Simulation summary

| Formula | Symmetry | Case | Method | Remark | Result | experiment |
|---|---|---|---|---|---|---|
| SnRaLi2Se4 | I-42m, tetragonal | - | mBEEF | - | electron band mass 0.56 m_0 | - |
| Ga2InCo4Mn | Pmmm, orthorhombic | - | PBEsol | - | bulk modulus B_0 185 GPa | - |
| Zr3GeO8 | I-42m, tetragonal | shear strain of +1.5% between the [001] and [110] directions | HISS | - | calculated band-gap energy 6.61 eV | - |
| ordered Ge0.5Si2.5C | P3m1, trigonal | - | AM05 | - | density of states within about 0.2 eV of the Fermi energy 0.260 states/eV per atom | - |
| AuSrSb | P-6m2, hexagonal | - | WC | - | density of states within about 0.2 eV of the Fermi energy 0.199 states/eV per atom | - |
| Ga4In2PtPdLa2 | C222, orthorhombic | - | r²SCAN | - | ρ 8.615 g/cc; ⟨d_NN⟩ 2.716 Å; lattice parameter a 6.149 Å; length of lattice vector b 11.10 Å; unit cell dimension c 6.144 Å; mean interatomic distance between palladium and its 4 nearest neighbouring atoms 2.672 Å | - |
| Pd2LaSbAs | Cmcm, orthorhombic | - | HSE06 | - | enthalpy of formation -1.09 eV atom⁻¹ | - |
| Heusler SnPd2Sc | Fm-3m, cubic | - | r²SCAN | - | calculated band-gap energy 0.00 eV | band gap 0 eV (BiF3 type, a metal, no gap) |
| strontium monoaluminate | C2, monoclinic | - | MS-B86bl | - | atomic volume 14.3 Å³/atom | SrAl2O4 (P21): volume 13.71 Å³/atom (diffraction) |
| InGa3P4 | R3m | on the lattice of InGa3As4 | HSE06 | - | calculated lowest direct band-gap energy E_dir 1.226 eV | - |
| MgPb2I6 | C2/m | +3% uniaxial strain along [010] | r2SCAN+D3(BJ) | - | lattice parameter a 15.92 Å; length of lattice vector b 4.535 Å; unit cell dimension c 10.57 Å; ρ 5.383 g/cc; ⟨d_NN⟩ 3.065 Å; minimum first-shell distance around Mg 2.901 Å | - |
| Mg2CdZnTe4 | Cm | - | AM05 | - | calculated lowest direct band-gap energy E_dir 1.403 eV | - |
| CaSrGe | F-43m, cubic | - | LDA | - | atomic volume 31.9 Å³/atom | CaSrGe (Pnma): volume 30.77 Å³/atom (diffraction) |
| CaMnCoP2 | I-4m2 | - | PBEsol | - | density of states within about 0.2 eV of the Fermi energy 0.437 states/eV per atom; Voigt–Reuss–Hill shear modulus 89.94 GPa; E_VRH 210.4 GPa; elastic tensor component C11 294.9 GPa; elastic tensor component C12 83.41 GPa; elastic tensor component C13 55.57 GPa | - |
| SnSrNaK | F-43m, cubic | - | r2SCAN+D3(BJ) | - | atomic volume 32.4 Å³/atom | - |
| InAgRb2I4 | P2/m, monoclinic | - | SCAN+rVV10 | - | enthalpy of formation -1.13 eV atom⁻¹ | - |
| In2Ag2MgBa | P-3m1, trigonal | - | HISS | without LO-TO splitting | highest-frequency Γ mode without LO–TO splitting 182 cm⁻¹ | - |
| Hf3Si3N8 | R-3m, rhombohedral | - | HISS+SOC | - | elastic tensor component C13 158.4 GPa; elastic tensor component C33 547.1 GPa; elastic tensor component C44 99.80 GPa; ν_H 0.322; longitudinal wave speed c_L in a polycrystal 7.084 km s⁻¹; isotropic aggregate V_S 3.630 km s⁻¹ | - |
| MgPb4Se2Te3 | R3m, rhombohedral | - | HSE06 | - | calculated band-gap energy 0.92 eV | - |
| ordered CdSnP1.5Sb0.5 | C2, monoclinic | biaxial ε_∥ = +4.5%, (010) plane | PBEsol | without LO-TO splitting | highest-frequency Γ mode without LO–TO splitting 300 cm⁻¹ | - |
| PbInI2Br | Cm, monoclinic | - | LDA | - | atomic volume 36.5 Å³/atom | - |
| LiNi | Pm-3m, cubic | - | BEEF-vdW | - | density of states within about 0.2 eV of the Fermi energy 0.786 states/eV per atom; average electron speed at the Fermi level 3.974 10⁵ m/s | - |
| AlEr2La | P4/mmm, tetragonal | fixed LaEr2In cell | r²SCAN | - | net spin moment 1.37 Bohr magnetons per atom | - |
| ordered Cd0.6Hg0.4Se0.2Te0.8 | I-4m2, tetragonal | - | SG4 | - | enthalpy of formation -0.25 eV atom⁻¹ | - |